Simulation summary

Q: What does HSE06 hybrid DFT give for uranium sesquinitride (Ia-3)?
A: The calculated band gap is 0.39 eV.

Q: What does HSE06 hybrid DFT give for Ba5P9 (Fdd2)?
A: The calculated band gap is 0.00 eV.

Q: What does HSE06 hybrid DFT give for TlAgMnCl6 (P312)?
A: The calculated band gap is 0.99 eV.

Q: What does HSE06 hybrid DFT give for Rb4K3O2I3 (Immm)?
A: The calculated band gap is 2.07 eV.

Q: What does HSE06 hybrid DFT give for C12H12O4 (C2/m)?
A: The calculated band gap is 6.03 eV.

Q: What does HSE06 hybrid DFT give for WMo2O8 (C2/m)?
A: The calculated band gap is 0.48 eV.

Q: What does HSE06 hybrid DFT give for KPu3Br8 (Pm-3m)?
A: The calculated band gap is 0.00 eV.

Q: What does r²SCAN+rVV10 give for LaBi3Te6 (P21/m)?
A: The calculated band gap is 0.90 eV.

Task: estimate the HSE06 hybrid DFT result for Bi2Ge3Te6 (R-3m).
Answer: calculated band gap 0.94 eV
Experiment gives it a band gap of 0.24 eV (0 K, intrinsic conductivity against temperature).

Task: estimate the HSE06 hybrid DFT result for K3TaPoSe3 (R3m).
Answer: calculated band gap 2.63 eV

Task: estimate the r2SCAN meta-GGA result for Co3RhIr12 (P4/mmm).
Answer: calculated band gap 0.00 eV

Q: What does HSE06 hybrid DFT give for Cs3PtO4 (I4/mmm)?
A: The calculated band gap is 2.06 eV.

Task: estimate the r2SCAN meta-GGA result for CrCo2Pt9 (P4/mmm).
Answer: calculated band gap 0.00 eV

Task: estimate the HSE06 hybrid DFT result for Ba2GaTeSe5 (Cmc21).
Answer: calculated band gap 0.00 eV

Task: estimate the r2SCAN meta-GGA result for Pm5SmN6 (C2/m) (remark: 4f levels left out).
Answer: calculated band gap 0.16 eV

Q: What does HSE06 hybrid DFT give for Tl2InUTe4 (P2/m)?
A: The calculated band gap is 0.00 eV.